Calculations on the (100) surface plane of zirconium silicate in I-4m2 (d_slab = 9.3 Å) with HSE06@PBE yield a theoretical minimum direct band gap of 4.882 eV. With GGA-PBEsol, we obtain for the (010) surface of AlH3 in Pnnm (7.3 Å film) a smallest interatomic separation of 1.594 Å. With GGA-PBE, we obtain for the Au_{Ta} defect in tantalum in Im-3m (1-in-32 replacement) a DOS within ~0.4 eV of EF of 1.123 states/eV per atom. Calculations on the (100) surface of CoCu in C2/m (12.3 Å film) with GGA-PBE yield a net magnetic moment μ of 0.82 Bohr magnetons per atom. Calculations on tetragonal lanthanum oxychloride in P4/nmm with SevenNet-l3i5+D3(BJ) (machine-learned potential) yield a volume per atom of 19.2 Å^3/atom. In experiments on LaOCl (P4/nmm), the volume is 19.46 Å³/atom (diffraction). Calculations on Co1 Na2 O4 Sn1 in C2/m with GGA-PBE yield a volume per atom of 11.8 Å^3/atom. Calculations on the Br_{S} defect (next to 3 Ti) in S4 Sn1 Ti1 in P-3m1 (-1.2% (0001) epitaxial strain, dopant fraction 1/16) with PBE+D3(BJ) yield a lattice constant a of 3.488 Å, a c-axis lattice parameter of 11.59 Å, a doped-site bond distance d_avg, averaged over the 3 nearest neighbours of 2.668 Å and a volume change per atom of 1.315 %. With GGA-PBE, we obtain for a film with its surfaces parallel to the (111) planes of Al2 Pd1 (t ≈ 14 Å, outermost Al atoms replaced with Ge) a work function φ of 4.67 eV. Calculations on cubic cadmium telluride with MACE-MPA-0+D3(BJ) (machine-learned potential) yield a ΔEf of -0.36 eV per atom. Measurements on it find a formation enthalpy of -102.6 kJ/mol (298 K). With rev-vdW-DF2, we obtain for the S_{N} defect in In3 N1 P2 in P3m1 (1-in-4 replacement) a substitution energy of -2.43 eV. Calculations on ordered Mg0.75Zn0.25Se0.75S0.25 in Amm2 with r²SCAN (remark: doubtful: it includes the strain energy of another functional's geometry) yield an energy of mixing ΔE_mix (reference states: Mg3ZnS4 and Mg3ZnSe4, both in space group Cmmm) of 6.767 meV/atom. With rSCAN, we obtain for the Al_{Co} (q = 0) defect in Al2 Co1 in P-3m1 (27-atom supercell, Al-rich conditions) (remark: doubtful: it includes the strain energy of another functional's geometry) an energy of formation of 0.02 eV. With LDA, we obtain for a 2D sheet of Cl1 I2 P3 Zn6 (remark: doubtful: it includes the strain energy of another functional's geometry) an E_mix (reference: Zn2PI and Zn2PCl sheets of the same type) of -11.11 meV/atom. Calculations on the (010) surface of AlGaPAs in Pmc21 (20.4 Å film) with PET-MAD-S 1.6 (machine-learned potential) yield a surface formation energy of 0.66 J/m². Calculations on a 2D sheet of ordered In0.5Ga0.5S in R3m (1 monolayer) with PBE0@PBE yield a theoretical electronic band gap of 3.56 eV. With HSE, we obtain for CdZnSeTe in P3m1 a theoretical largest spacing between adjacent energy levels near the Fermi level of 1.593 eV and a theoretical HOMO-LUMO gap of 1.593 eV. Calculations on Al substituting for Sn in MoSn3S8 in R-3m (1 in 6) with LDA (remark: doubtful) yield a DOS within ~0.4 eV of EF of 0.406 states/eV per atom. Calculations on the Sn_{Ga} defect (site 2 of 2) in ordered In0.5Ga0.5Se0.75Te0.25 in P3m1 (1-in-8 replacement) with optB86b-vdW (remark: doubtful) yield a total magnetization of the cell of 0.415 Bohr magnetons and a maximum atom-resolved spin moment of 0.076 Bohr magnetons. With HSE06@PBE, we obtain for the (001) surface plane of monoclinic silver carbonate (d_slab = 14.8 Å) an E_vac − E_VBM of 7.39 eV. With r²SCAN, we obtain for the P_{Si} defect (next to 4 Si) in ordered Sn0.25Ge0.125Si0.625 in R3m (1-in-20 replacement) a substitution energy of 0.45 eV. With HSE06@PBE, we obtain for the (11-20) surface plane of Al3 As1 P2 in P3m1 (d_slab = 9.8 Å) a theoretical electronic band gap of 1.57 eV. Calculations on a 2D sheet of 2H-tungsten ditelluride (N = 3 layers) with optB88-vdW yield an average electron effective mass of 0.46 m_0. With r²SCAN, we obtain for the V_{Ca} (q = 0) defect in infinite-layer CaCuO2 (cell size N_atoms = 32) a mean radial displacement of the defect's first coordination shell (positive outward) of 0.133 Å and a largest host-atom relaxation distance of 0.143 Å. Calculations on a 2D sheet of ordered WTe0.75S1.25 with GGA-PBE yield an average nearest-neighbor distance of 2.511 Å, a thickness excluding van der Waals radii of 3.492 Å, a lattice constant a of 6.534 Å, a unit cell dimension b of 12.19 Å, a mean nearest-neighbour (NN) distance of tellurium for a coordination number of 3 of 2.833 Å and a mean nearest-neighbour (NN) distance of sulfur for a coordination number of 3 of 2.436 Å.